Computed values

According to r2SCAN+D3(BJ), HfTaS2Te2 in P3m1 has a lattice constant a of 3.654 Å and a lattice constant c of 12.79 Å.

At the HSE06 level, Pb2SSe in P4/nmm shows a lattice constant a of 4.293 Å, a lattice constant c of 12.16 Å, a density of 7.784 g/cm³, a mean distance to the nearest neighbour of 2.987 Å and a shortest distance between two atoms of 2.954 Å.

According to r2SCAN, Co2AgCu2Al5 in Cm has a lattice constant a of 12.09 Å, a lattice constant b of 4.020 Å, a lattice constant c of 6.663 Å, a density of 5.900 g/cm³, a mean distance to the nearest neighbour of 2.414 Å and a β of the conventional cell of 122.0 °.

According to r2SCAN, Rb2K4SbBi in P-6m2 has a lattice constant a of 6.324 Å and a lattice constant c of 10.80 Å.

According to r2SCAN, YSc4InN6 in Pm has a lattice constant a of 5.644 Å, a lattice constant b of 3.254 Å and a lattice constant c of 7.934 Å.

According to r2SCAN, Ge replacing P (site 7 of 7) in In4Ga3P7 in R3m (1 out of 21) has a lattice constant a of 4.034 Å, a lattice constant c of 69.97 Å, a mean distance from the doped site to its 4 nearest neighbours of 2.565 Å and a change in volume per atom of 0.463 %.

At the r2SCAN level, La replacing Y (13-fold site) in Y4Rh3Au in P4/mmm (1 out of 16) shows a lattice constant a of 3.447 Å, a lattice constant c of 14.10 Å, a mean distance from the doped site to its 13 nearest neighbours of 3.236 Å and a change in volume per atom of 0.998 %.

At the r2SCAN level, Fe2TeO6 in P4_2/mnm shows a lattice constant a of 4.627 Å and a lattice constant c of 9.094 Å. Experimentally, it has a = 4.601, c = 9.081 Å (powder, diffraction).

At the r2SCAN level, Zr replacing Ca (next to 12 Au and 2 Ca) in Ca2Au3Bi in P6/mmm (1 out of 12) shows a lattice constant a of 9.632 Å, a lattice constant c of 3.566 Å, a mean distance from the doped site to its 14 nearest neighbours of 3.174 Å and a change in volume per atom of -1.077 %.

According to r2SCAN, Hf3ZnGa3 in C2/m has a lattice constant a of 10.08 Å, a lattice constant b of 3.964 Å and a lattice constant c of 13.11 Å.

At the r2SCAN level, Ca replacing vanadium in B2 VRu (1 out of 16) shows a lattice constant a of 3.008 Å, a mean distance from the doped site to its 8 nearest neighbours of 2.738 Å and a change in volume per atom of 2.197 %.

At the r2SCAN level, CsInVCl6 in P312 (remark: not the ground state) shows a lattice constant a of 6.525 Å and a lattice constant c of 7.894 Å.